First-principles data

At the PBEsol level, Sr2Al3Zn [R-3m] shows an E_form of -0.25 eV per atom.
At the HSE06 level, In₂BAlSb₄ [No. 6] (remark: doubtful: it includes the strain energy of another functional's geometry) shows an E_form of 0.10 eV per atom.
According to rSCAN, SrAg4In [F-43m] has an E_form of -0.22 eV per atom.
According to PBEsol, HfNbC [No. 160] has an E_form of -0.59 eV per atom.
According to vdW-DF-cx, SrScIn [No. 129] (remark: doubtful: it includes the strain energy of another functional's geometry) has an E_form of -0.34 eV per atom.
At the HSE06 level, Pb₂OFI [No. 67] shows an E_form of -1.46 eV per atom.
According to HSE06, Ta₄ZrTi₃Si₄ [No. 12] has an E_form of -0.57 eV per atom.
At the LDA level, ilmenite-type ZnSiO₃ shows an E_form of -2.55 eV per atom. When ZnSiO3 (phase not stated) is measured, the formation enthalpy is -1262 kJ/mol.
According to HSE06, Hf₃TaCN₃ [No. 156] (remark: doubtful: it includes the strain energy of another functional's geometry) has an E_form of -1.37 eV per atom.
At the HSE06 level, AlPt3 [Pm-3m] shows an E_form of -0.84 eV per atom. Experimentally, AlPt3 (P4/mbm) has a formation enthalpy of -280 kJ/mol (quoted from the de Boer 1988 and Pretorius 1991 compilations).
According to rev-vdW-DF2, Nb₂Se [No. 129] has an E_form of -0.53 eV per atom.
According to SevenNet-l3i5 (machine-learned potential), CoAu₅ [No. 65] (remark: not the ground state; doubtful: it relaxed to a cell whose proportions differ from the given one's by over 8%) has an E_form of 0.16 eV per atom.